Computed values

formula  space group  system  method  remark  result  lab value
B33 ZrNi  -  -  PBEsol  -  cell length a 3.256 Å; length of lattice vector b 9.875 Å; cell parameter along the c axis 4.019 Å  a = 3.262, b = 9.972, c = 4.103 Å (orthorhombic Cmcm, 300 K, powder XRD, on the paper's own axes)
B₄C  Cm  -  HSE06  -  optical dielectric constant 6.50  -
PbCrO4  P21/c  -  HSE06  -  compression modulus 32 GPa  bulk modulus = 57 GPa (powder, 295 K, X-ray diffraction in a diamond cell)
dysprosium copper germanide (DyCuGe)  P6₃mc  -  r2SCAN+D4  -  longitudinal sound velocity 4.45 km s⁻¹; transverse elastic wave velocity 2.59 km s⁻¹; T_Debye 319 K  -
CoP  Pnma  -  rVV10  -  magnetization M 0.00 μ_B/atom  -
indium chloride (InCl₃)  C2/m  -  optB88-vdW  -  volume per atom 26.7 Å³ per atom  -
B20 CoSi  -  -  vdW-DF3-opt2  -  Co spin moment 0.00 Bohr magnetons  -
orthorhombic LaGaO3  Pnma  -  optB88-vdW  -  theoretical energy gap 3.45 eV  band gap = 4.4 eV (orthorhombic perovskite)
CdCl2-type NiI₂  R3̄m  -  HSEsol  -  ΔEf -0.58 eV/atom  formation enthalpy = -23 kcal/mol (CdCl2 type, 298 K)
KAg₂SbS₃  P1̄  based on the r2SCAN crystal structure  HSE06 with spin-orbit coupling  -  theoretical smallest direct gap 2.59 eV  -
double perovskite Ca₃WO₆  -  -  HSE06  -  theoretical smallest direct gap 4.98 eV  -
rock-salt EuS  -  -  rVV10  -  longitudinal sound velocity 4.28 km s⁻¹; transverse elastic wave velocity 2.58 km s⁻¹; T_Debye 285 K  Debye temperature = 280 K (cubic)
β-Na₂S₂  P6₃/mmc  -  revPBE  -  cell length a 4.590 Å; cell parameter along the c axis 10.538 Å  a = 4.494, c = 10.228 Å (X-ray rotation and powder photographs)
rhombohedral perovskite LaAlO₃  -  -  rev-vdW-DF2  -  isotropic modulus of rigidity 97.5 GPa; orientation-averaged Young's modulus 250 GPa; Poisson coefficient ν in the isotropic approximation 0.281; elastic constant C11 328 GPa; elastic constant C12 139 GPa; elastic constant C13 99.4 GPa  C11 = 337 GPa (Brillouin scattering and ultrasound), C12 = 151 GPa (Brillouin scattering and ultrasound), C13 = 93 GPa (Brillouin scattering and ultrasound)
Hg₃AsS₄Cl  P6₃mc  -  revPBE+D3  -  ΔEf -0.27 eV/atom  -
Na₂SrGeS₄  R3c  -  SCAN  -  cell length a 23.522 Å; cell parameter along the c axis 6.915 Å  a = 23.543, c = 6.946 Å (296 K, diffraction)
copper niobium oxide (CuNb₃O₈)  P2₁/c  -  r2SCAN+rVV10  -  cell length a 7.485 Å; length of lattice vector b 5.038 Å; cell parameter along the c axis 15.245 Å; unit cell parameter beta 107.43 °  a = 7.536 Å (powder X-ray diffraction, on the paper's own axes)
H₃PO₄  P2₁/c  -  revPBE  it relaxed far from the starting structure  volume per atom 13.6 Å³ per atom  volume = 10.04 Å³/atom (295 K, diffraction)
NbS₂Cl₂  C2/m  -  PBE  it relaxed far from the starting structure  cell length a 6.363 Å; length of lattice vector b 11.185 Å; cell parameter along the c axis 7.997 Å; unit cell parameter beta 111.44 °  a = 6.278, b = 11.091, c = 6.693 Å (crystal structure determination, on the paper's own axes)
yttrium boride (YB₆)  Pm3̄m  -  r2SCAN+rVV10  -  longitudinal sound velocity 8.90 km s⁻¹; transverse elastic wave velocity 4.81 km s⁻¹; T_Debye 683 K  Debye temperature = 570 K (diffraction, x-ray)
trigonal Mg₃Bi₂  -  -  r2SCAN+D3  -  cell length a 4.630 Å; cell parameter along the c axis 7.343 Å  a = 4.67, c = 7.4 Å (anti-La2O3 type (D5_2))
Td-WTe₂  -  -  r2SCAN-L  without LO-TO splitting  highest Γ-point phonon frequency 234 cm-1  -
Cr5Ge3  I4/mcm  -  BEEF-vdW  -  ΔEf 0.03 eV/atom  -
holmium manganese oxide (HoMnO₃)  P6₃cm  -  r2SCANh  -  cell length a 6.077 Å; cell parameter along the c axis 11.377 Å  a = 6.136, c = 11.42 Å (hexagonal, LuMnO3 type, 298 K, cooled from 1100 °C, X-ray diffraction)